First-principles data

formula & symmetry & system & functional & remark & result & experiment \\
\hline
indium gallium sulfide (In$_{5}$GaS$_{6}$) & - & two-dimensional crystal, with the lattice vectors of In$_{5}$GaSe$_{6}$ & r²SCAN & doubtful & E$_{vac}$ − E$_{VBM}$ 6.38 eV & - \\
rhombohedral TiZn$_{2}$GeO$_{6}$ & R3, no. 146 & - & MACE-MPA-0+D3(BJ) (machine-learned potential) & without LO-TO splitting & highest phonon wavenumber at q = 0 (without LO–TO splitting) 678 cm⁻¹ & - \\
tetragonal Zn$_{2}$SSe & P-4m2, no. 115 & uniaxial [001] strain of -1.2% & PBEsol+U & - & E$_{strained}$ − E$_{unstrained}$ 0.636 meV/atom; stress along the uniaxial loading direction (positive for tension) -0.533 GPa & - \\
monoclinic magnesium zinc cadmium oxide (Mg$_{4}$ZnCdO$_{6}$) & Pm, no. 6 & biaxial ε$_{∥}$ = -0.5%, (001) plane & mBJ & - & hole effective mass m$_{h}$* harmonically averaged over directions 1.681 mₑ & - \\
CsTiF3 & Pm-3m & - & LDA & - & DOS near E$_{F}$ (about ±0.2 eV) 0.627 states/eV per atom; spin polarisation in the vicinity of the Fermi level 99.98 %; maximum local spin moment 1.440 Bohr magnetons & - \\
Sn2CoTaO6 & Fm-3m & - & WC & - & hole effective mass m$_{h}$* harmonically averaged over directions 1.107 mₑ & - \\
cubic HfSr$_{2}$GeO$_{6}$ & Fm-3m, no. 225 & - & MACE-MPA-0 (machine-learned potential) & without LO-TO splitting & highest phonon wavenumber at q = 0 (without LO–TO splitting) 778 cm⁻¹ & - \\
trigonal zinc aluminum tin oxide (ZnAl$_{2}$SnO$_{6}$) & P-3m1, no. 164 & biaxially strained by +2% in the (0001) plane, cell otherwise fixed & PBE+D3(BJ) & without LO-TO splitting & highest phonon wavenumber at q = 0 (without LO–TO splitting) 834 cm⁻¹ & - \\
tetragonal cupric oxide & P4$_{2}$/mmc, no. 131 & biaxially strained by +3% in the (001) plane, cell otherwise fixed & MACE-MPA-0 (machine-learned potential) & - & E$_{strained}$ − E$_{unstrained}$ 14.95 meV/atom; ⟨σ$_{∥}$⟩ (tension positive) 6.819 GPa & - \\
CoRh2O4 & Fd-3m & at 2 GPa & RPBE+U & - & maximum local spin moment 2.736 Bohr magnetons & CoRh2O4 (cubic spinel, Fd-3m) at ambient pressure: ordered moment = 3.11 μB (for Co, 4 K, neutron powder diffraction) \\
chlorargyrite (silver chloride) & - & uniaxial [001] strain of +3% & PET-MAD-S 1.6 (machine-learned potential) & - & E$_{strained}$ − E$_{unstrained}$ 2.553 meV/atom; stress along the uniaxial loading direction (positive for tension) 1.192 GPa & - \\
Na3OCl & Pm-3m & +1% biaxial strain in the (001) plane & LDA & - & calculated bandgap 2.10 eV & - \\
rhombohedral barium titanate & - & - & SevenNet-0 (machine-learned potential) & - & formation energy from the elements -3.14 eV/atom & BaTiO3 (P4mm): formation enthalpy = -1660 kJ/mol (298 K, Barin's thermochemical tables) \\
orthorhombic intermetallic ScTaPt$_{2}$Ga$_{2}$ & Pmc2$_{1}$, no. 26 & - & GGA-PBEsol & - & V/N 16.1 Å^3/atom & - \\
tetragonal bismuth oxyselenide & I4/mmm, no. 139 & biaxial ε$_{∥}$ = +1.6%, (001) plane & HSE06@PBE & - & calculated bandgap 0.97 eV & - \\
tetragonal intermetallic Hf$_{4}$AlGa & I422, no. 97 & - & GGA-PBEsol & - & DOS near E$_{F}$ (about ±0.4 eV) 0.947 states/eV per atom & - \\
hexagonal titanium chromium boride (TiCrB) & P-62m, no. 189 & with the lattice vectors of TiCrP & GGA-PBE & - & calculated bandgap 0.00 eV & - \\
Rb2WO4 & Fd-3m & - & PET-OMat-S (machine-learned potential) & without LO-TO splitting & highest phonon wavenumber at q = 0 (without LO–TO splitting) 868 cm⁻¹ & - \\
GaSbS$_{3}$ & - & two-dimensional crystal & GGA-PBEsol & - & mean nearest-neighbour distance 2.385 Å; thickness between the outermost atoms 6.559 Å; lattice parameter along the a axis 3.574 Å; lattice constant b 13.76 Å; average distance from the Ga site to its 3 nearest neighbors 2.292 Å & - \\
HfTi2V2N5 & R-3m & +1.6% uniaxial strain along [0001] & GFN1-xTB (tight binding) & doubtful: it relaxed to a cell whose proportions differ from the given one's by over 8% & V/N 8.7 Å^3/atom & - \\
cubic barium strontium telluride (Ba$_{3}$SrTe$_{4}$) & Pm-3m, no. 221 & +2% [110] uniaxial strain, lateral dimensions fixed & GGA-PBEsol & - & calculated lowest direct band-gap energy E$_{dir}$ 1.501 eV & - \\
tetragonal intermetallic MnPtSn & P4$_{2}$/mmc, no. 131 & - & MACE-MPA-0 (machine-learned potential) & - & K$_{0}$ 113 GPa & - \\
CoNi & P63/mmc & on the lattice of CoCu & WC & - & DOS near E$_{F}$ (about ±0.2 eV) 1.115 states/eV per atom; mean Fermi velocity ⟨v$_{F}$⟩ 3.155 10⁵ m/s; spin polarisation in the vicinity of the Fermi level -70.97 %; maximum local spin moment 1.775 Bohr magnetons & unstrained CoNi (Fm-3m): ordered moment = 1.8 μB (for Co, neutron diffraction) \\
magnesium alanate & - & two-dimensional crystal & r²SCAN & - & effective mass of electrons 0.40 mₑ & - \\